Computed values

According to EAM (force field), AlCoPtNi (space group Pmmm) (+2% uniaxial strain along [001]) has a cell volume per atom of 13 A^3/atom.
According to r2SCAN+rVV10, Ga₂B₂N₃As (space group Pmm2) has a cell volume per atom of 14 A^3/atom.
At the PET-MAD-S 1.6 (machine-learned potential) level, Ba2MoWO8 (space group I-4) shows a cell volume per atom of 17 A^3/atom.
At the PBEsol level, CsAgF2 (space group P4/mmm) shows a cell volume per atom of 21 A^3/atom.
At the optB88-vdW level, Mg₃PAs (space group Cmme) (+2.4% uniaxial strain along [001]) shows a cell volume per atom of 24 A^3/atom.
At the PET-OMat-S (machine-learned potential) level, CaCo₂CO (space group Fmmm) (at 2 GPa) (remark: doubtful: it relaxed to a cell whose proportions differ from the given one's by over 8%) shows a cell volume per atom of 14 A^3/atom.
At the PBE+D3(BJ) level, ordered GaSe₀.₅S₀.₅ (space group R3m) (at 4.5 GPa) shows a cell volume per atom of 21 A^3/atom.
According to PBEsol, B1 barium sulfide has a cell volume per atom of 32 A^3/atom. In experiments on it, the volume is 32.58 Å³/atom (diffraction).
According to PBEsol, Ag₅CuSn₂ (space group P2₁/m) has a cell volume per atom of 17 A^3/atom.
At the PBEsol level, PtAu₂CdZn₄ (space group R3̄m) shows a cell volume per atom of 15 A^3/atom.
According to rev-vdW-DF2, orthorhombic CoTe2 (space group Pnnm) has a cell volume per atom of 22 A^3/atom. Measurements on it find a volume of 21.60 Å³/atom (diffraction).
At the MACE-MPA-0 (machine-learned potential) level, ordered CoNiGe₀.₅Si₀.₅ (space group P6̄m2) shows a cell volume per atom of 11 A^3/atom.
At the PET-MAD-S 1.6+D3(BJ) (machine-learned potential) level, Sr₂PbSnF₈ (space group P4mm) shows a cell volume per atom of 16 A^3/atom.
At the EAM (force field) level, WMo (space group Cmmm) (+1% biaxial strain in the (001) plane) shows a cell volume per atom of 16 A^3/atom.
At the PET-OMat-S (machine-learned potential) level, PbRuO₃ (space group R3m) shows a cell volume per atom of 13 A^3/atom.
At the PET-MAD-S 1.6 (machine-learned potential) level, ordered Sc₀.₈In₀.₂N (space group R3̄m) (+0.75% uniaxial strain along [11-20]) shows a cell volume per atom of 12 A^3/atom.
According to MACE-MPA-0 (machine-learned potential), ordered Hf₀.₅Zr₀.₅SiO₄ (space group P2) has a cell volume per atom of 11 A^3/atom.
According to r2SCAN, AlB₃P₄ (space group P4̄3m) has a cell volume per atom of 14 A^3/atom.
According to PBEsol, TaWMoP₃ (space group P3m1) has a cell volume per atom of 15 A^3/atom.
At the LDA level, moschelite (mercurous iodide) (+0.75% uniaxial strain along [100]) shows a cell volume per atom of 32 A^3/atom. As measured, unstrained HgI (I4/mmm) has a volume of 35.39 Å³/atom (diffraction).
At the PBEsol level, Ti₂CuAl (space group P4/mmm) (-0.5% biaxial strain in the (001) plane) shows a cell volume per atom of 15 A^3/atom.
At the LDA level, ordered SnZr₀.₅Ti₀.₅O₃ (space group Pmm2) shows a cell volume per atom of 13 A^3/atom.
According to revPBE, Fe2AuGa (space group P4/mmm) has a cell volume per atom of 14 A^3/atom.
According to PBEsol, CrWN2 (space group P-6m2) has a cell volume per atom of 9 A^3/atom.